Benchmark for HfPdSi (Pnma)

Volume
- calculated, CHGNet 0.3.0 (machine-learned potential): 16.27 Å³/atom
- calculated, HSE06: 16.05 Å³/atom
- calculated, r2SCAN+rVV10: 15.89 Å³/atom
- calculated, PET-OMat-S+D3(BJ) (machine-learned potential): 15.74 Å³/atom
- calculated, r2SCAN: 16 Å³/atom
- calculated, SOGGA: 15.61 Å³/atom
- calculated, PBEsol: 15.73 Å³/atom
- calculated, MACE-MPA-0 (machine-learned potential): 16.3 Å³/atom
- calculated, LDA: 15.42 Å³/atom
- calculated, HSE12: 16.02 Å³/atom
- calculated, SevenNet-0 (machine-learned potential): 16.32 Å³/atom
- calculated, PET-OMAD-S (machine-learned potential): 15.77 Å³/atom
- calculated, PBE: 16.3 Å³/atom
- calculated, PET-MAD-S 1.6 (machine-learned potential): 16.02 Å³/atom
- measured: 16.05 Å³/atom (diffraction)